| Compound | Symmetry | Theory | V/N [A^3/atom] | expt. |
|---|---|---|---|---|
| Dy3Ir4Ge13 | Pm-3n, #223 | r2SCAN | 18 | - |
| BaLa2Co3O9 | P-3, #147 | r2SCAN+U | 12 | - |
| C34H32Cl4CuN6O2 | P-1 | r2SCAN+rVV10 | 10 | - |
| MgRh2Sn | Fm-3m | r2SCAN | 16 | - |
| Na3NpPu2Se6 | C2/m | r2SCAN+rVV10 | 26 | - |
| C15H16N4O2 | P-1 | r2SCAN+rVV10 | 9 | - |
| Sr2Rh4InSn3 | P-4m2, #115 | r2SCAN | 22 | - |
| K4P2Se6·4H2O | Cmce | r2SCAN | 19 | - |
| CsNa2TcO4 | I-42m, #121 | r2SCAN | 18 | - |
| PbCdInCl5 | C2/c, #15 | r2SCAN+rVV10 | 31 | - |
| SrPbMnCl6 | P-31c, #163 | r2SCAN+U+rVV10 | 28 | - |
| La3YTe6 | Pnnm | r2SCAN+rVV10 | 34 | - |
| BaPtGe | P213 | r2SCAN | 26 | volume = 25.59 Å³/atom (diffraction) |
| Sr6ZnIn | I4/mmm, #139 | r2SCAN | 44 | - |
| K2Ti2Se5 | C2/c, #15 | r2SCAN+rVV10 | 27 | - |
| Ca3PtSi3 | C2/m, #12 | r2SCAN | 22 | - |
| CoSbP | P21/c, #14 | r2SCAN | 16 | - |
| KAcTeSe | R3m, #160 | r2SCAN+rVV10 | 37 | - |
| RaAtBr | Pnma | r2SCAN+rVV10 | 41 | - |
| CaNi4Cu | P-6m2, #187 | r2SCAN | 14 | - |
| K4BiPu3O12 | P-1, #2 | r2SCAN+U | 16 | - |
| (C3H6O)(Br2) | C2/c, #15 | r2SCAN+rVV10 | 13 | volume = 13.71 Å³/atom (110 K, diffraction) |
| HgIn2Se3 | C2/m, #12 | r2SCAN+rVV10 | 31 | - |
| HfCo7 | P4/mmm, #123 | r2SCAN | 12 | - |
| Ba4AlNbO8 | Cmmm, #65 | r2SCAN | 15 | - |
| Ce3Pa2PuN6 | C2/m | r2SCAN | 16 | - |
| SnTeSe3 | P63mc, #186 | r2SCAN+rVV10 | 28 | - |
| Ca2BiPdO6 | P21/c, #14 | r2SCAN | 13 | - |
| K2ThMo3O12 | C2/c, #15 | r2SCAN | 16 | volume = 15.38 Å³/atom (293 K, diffraction) |
| VFe6Ge | P4/mmm | r2SCAN | 12 | - |
| TiWP2 | P-3m1, #164 | r2SCAN | 15 | - |
| MoCoIr2 | Amm2, #38 | r2SCAN | 14 | - |